DFT results

TiGeO$_{4}$ [#216], at 6 GPa | MACE-MPA-0+D3(BJ) (machine-learned potential) | lowest zone-center optical phonon frequency (negative if imaginary) -157.1 1/cm
ZrSi$_{3}$C$_{4}$ [#156] | MACE-MPA-0 (machine-learned potential) | lowest zone-center optical phonon frequency (negative if imaginary) 68.77 1/cm
V$_{6}$CuNi [#200] | optB88-vdW | cell volume per atom 12.9 Å3/atom
ordered MoSe$_{0.5}$S$_{1.5}$, free-standing 2D crystal, -1.6% uniaxial strain along a shortest lattice vector | HSE06@PBE | computed band gap E$_{g}$ 2.27 eV
ordered Hf$_{0.25}$Zr$_{0.75}$O$_{2}$ [#47] | DFT-PBE | hole effective mass (harmonic mean over directions) 2.056 m₀
Al6P5As [C222] | HSE06@PBE | computed band gap E$_{g}$ 2.16 eV
TaC [#194] | DFT (LDA) | cell volume per atom 12.6 Å3/atom; vs experimental value: TaC (Fm-3m): volume = 11.04 Å³/atom (diffraction)
ordered Mg$_{0.5}$Cd$_{0.5}$Br$_{2}$, free-standing 2D crystal | PBE0 | E$_{vac}$ − E$_{VBM}$ 8.32 eV
ordered PbGe$_{0.5}$Si$_{2.5}$ [#8], -3% uniaxial strain along [010] | DFT-r2SCAN | lattice parameter a 8.190 Å | lattice parameter b 8.022 Å | unit cell dimension c 5.901 Å | ρ 5.375 g cm⁻³ | mean nearest-neighbour distance 2.451 Å | d$_{min}$(Si–first shell) 2.388 Å
ordered In$_{0.5}$Ga$_{1.5}$O$_{3}$ [#8] | DFT-PBEsol | In-site bond length averaged over the 6 nearest neighbours 2.153 Å
Ni$_{3}$AgCu$_{2}$Bi$_{2}$ [#25] | DFT-PBE | ρ 10.57 g cm⁻³ | mean nearest-neighbour distance 2.630 Å | lattice parameter a 4.240 Å | lattice parameter b 5.946 Å | unit cell dimension c 5.168 Å | Bi-site bond length averaged over the 12 nearest neighbours 2.918 Å
ordered Ga$_{0.8}$Al$_{0.2}$As [#82], -2.4% biaxial strain in the (001) plane, other dimensions held | DFT-HSE06 | computed band gap E$_{g}$ 1.95 eV; vs experimental value: Ga0.8Al0.2As (alloy, F-43m): band gap = 1.7 eV (film, host layers of quantum well solar cell)
Bi$_{3}$SbSe$_{3}$Te$_{3}$, free-standing 2D crystal | DFT-PBE | E$_{vac}$ − E$_{VBM}$ 5.37 eV
β-NaFeO2-type MgSiN$_{2}$, -1.2% biaxial strain in the (010) plane | DFT-PBEsol | lattice parameter a 5.213 Å | lattice parameter b 6.543 Å | unit cell dimension c 4.934 Å | ρ 3.174 g cm⁻³ | mean nearest-neighbour distance 1.821 Å | d$_{min}$(Si–first shell) 1.734 Å; vs experimental value: MgSiN2 (Pna21): a = 5.271, b = 6.469, c = 4.984 Å (10 K, time-of-flight neutron powder diffraction, on the paper's own axes); unstrained MgSiN2 (Pna21): density = 3.12 g/cm³ (X-ray density, X-ray powder diffraction)
δ′-NbN [#194] | DFT-PBE | cell volume per atom 10.9 Å3/atom; vs experimental value: volume = 10.55 Å³/atom (diffraction)
K$_{2}$NCl [#187] | PET-MAD-S 1.6 (machine-learned potential) (remark: without LO-TO splitting) | highest Γ-point phonon frequency 1515 1/cm